Calculated properties

## IrPt$_3$ (I4/mmm)
r²SCAN results
cell volume per atom: 15 Å³/atom

## AsSn$_2$Te (R$\bar{3}$m)
WC results
theoretical band gap: 0.0 eV

## HfSiTa (Ima2)
HSE12 results
theoretical band gap: 0.0 eV

## CoNi$_5$ (P4/mmm), ε_[110] = +0.8%, uniaxial
r2SCAN+rVV10 results
density of states within about 0.2 eV of the Fermi energy: 1.066 states/eV per atom
DOS spin polarization near E$_F$: -75.47 %
largest local spin magnetic moment μ$_{spin}$: 1.986 μB

## sphalerite SeZn
Stillinger-Weber (force field) results
cell volume per atom: 23 Å³/atom
expt.: volume 22.76 Å³/atom (diffraction)

## Br$_4$LiY (C2/m)
PET-MAD-S 1.6+D3(BJ) (machine-learned potential) results
remark: without LO-TO splitting
maximum zone-center phonon frequency (no LO-TO splitting): 261 1/cm

## Hg3STeSe (No. 4)
Stillinger-Weber (force field) results
Hill shear modulus: 18.35 GPa
Hill Young's modulus E$_H$: 49.33 GPa
maximum phonon frequency at Γ (simulation cell): 336.6 1/cm
formation energy referenced to the Cmc21 phases of Hg$_3$SSe$_2$ and Hg$_3$STe$_2$: 2.263 meV/atom
Poisson's ratio ν$_H$ in the Hill approximation: 0.344
aggregate compressional wave velocity V$_P$: 3.089 km s⁻¹

## NaInTiF6 (P312)
GGA-PBEsol results
softest optical mode frequency at q = 0 (negative if unstable): 48.07 1/cm
mean electronic dielectric constant ε$_∞$: 2.737
static refractive index n(0) averaged over directions: 1.654

## TeZr (P$\bar{6}$m2), (10$\bar{1}$0)-plane biaxial strain: +0.8%
GGA-PBEsol results
density of states within about 0.2 eV of the Fermi energy: 0.139 states/eV per atom
ΔE vs. the undeformed cell: 1.649 meV/atom
average in-plane stress (σ$_{xx}$ + σ$_{yy}$)/2 (tensile > 0): 1.468 GPa
average v$_F$: 2.556 10⁵ m/s

## Be2CdZnSe4 (R3m)
GGA-PBEsol results
elastic modulus C$_{13}$: 40.01 GPa
elastic modulus C$_{33}$: 141.4 GPa
elastic modulus C$_{44}$: 27.00 GPa
Poisson's ratio ν$_H$ in the Hill approximation: 0.296
aggregate compressional wave velocity V$_P$: 4.554 km s⁻¹
polycrystalline transverse sound velocity: 2.450 km s⁻¹

## Se$_2$SnZn (P6$_3$mc), fixed SnZnS$_2$ cell
SCAN+rVV10 results
density of states within about 0.2 eV of the Fermi energy: 0.043 states/eV per atom

## NbRu$_3$TaW (Pm)
SG4 results
cell volume per atom: 15 Å³/atom

## ilmenite-type GeMgO$_3$, ε_[0001] = -2%, uniaxial
r²SCAN results
low-frequency dielectric constant: 10
expt.: unstrained GeMgO3 (Pbca): static permittivity 6.8 (polycrystal, microwave dielectric measurement)

## B3 BeSe
DSH+SOC results
theoretical band gap: 3.8 eV
expt.: band gap 4.3 eV (adamantine, 300 K)

## MnNiCu2 (I4/mmm)
GGA-PBEsol results
elastic modulus C$_{12}$: 159.0 GPa
elastic modulus C$_{13}$: 139.3 GPa
elastic modulus C$_{33}$: 234.5 GPa
elastic modulus C$_{44}$: 107.5 GPa
largest local spin magnetic moment μ$_{spin}$: 3.413 μB
Poisson's ratio ν$_H$ in the Hill approximation: 0.324

## Br$_2$ClCsPb (Cmc2$_1$)
GGA-PBEsol results
mean electronic dielectric constant ε$_∞$: 4.112
static refractive index n(0) averaged over directions: 2.028